First-principles data

Ag3AsO4 in P-43n
functional: PBE
cell volume per atom: 15 Å³ per atom
experimental value: volume = 14.31 Å³/atom (diffraction)

rhombohedral SrCaF4 in R-3m
functional: SevenNet-0+D3(BJ) (machine-learned potential)
cell volume per atom: 15 Å³ per atom